Simulation summary

At the GGA-PBE level, Ag3Al in Fm-3m shows a volume per atom of 17 Å³/atom.
When unstrained NiAs (P63/mmc) is measured, the volume is 14.07 Å³/atom (diffraction). At the PET-OMat-S (machine-learned potential) level, nickeline (NiAs) in P63/mmc (-2% biaxial strain in the (0001) plane) shows a volume per atom of 14 Å³/atom.
At the GGA-PBEsol level, Au4BiPb in F-43m shows a volume per atom of 21 Å³/atom.
As measured, unstrained NaNCO (R3m) has a volume of 13.93 Å³/atom (diffraction). At the WC level, NaNCO in R3m (biaxially strained by +1.2% in the (0001) plane) shows a volume per atom of 15 Å³/atom.